First-principles data

## ZnIn4SnN6 [P21]
r²SCAN+rVV10 results
computed energy band gap: 0.2 eV

## In5AsP4 [Cmc2_1]
HSE06 hybrid DFT results
computed energy band gap: 1.3 eV

## half-Heusler ZrPdSn
TASK results
computed energy band gap: 0.7 eV

## Li4Ti3S8 [R-3m]
HSE06 hybrid DFT results
computed energy band gap: 0.8 eV

## α-NbO2 [I41/a]
DD-RSH-CAM with spin-orbit coupling results
computed energy band gap: 1.5 eV
experiment: band gap 0.88 eV

## CaAcSb2 [P6_3/mmc]
r2SCAN meta-GGA results
computed energy band gap: 0.3 eV

## calcium metaniobate [P-3]
PBE0 results
computed energy band gap: 6.3 eV

## Tl2S [P-3m1]
HSE06+D3 results
computed energy band gap: 0.0 eV
experiment: Tl2S (R-3): band gap 1.0 eV (approximate)

## KLiC2 [Pnma]
DD-r²SCANH results
computed energy band gap: 6.9 eV

## InSb2S4I [C2/m]
r²SCAN+rVV10 results
computed energy band gap: 1.0 eV

## tetragonal yttrium oxyfluoride [P4/nmm]
evGW0 results
computed energy band gap: 7.6 eV
experiment: YOF (R-3m): band gap 7.2 eV (powder)

## K2TeS2 [Cmc21]
DD-r²SCANH with spin-orbit coupling results
computed energy band gap: 2.1 eV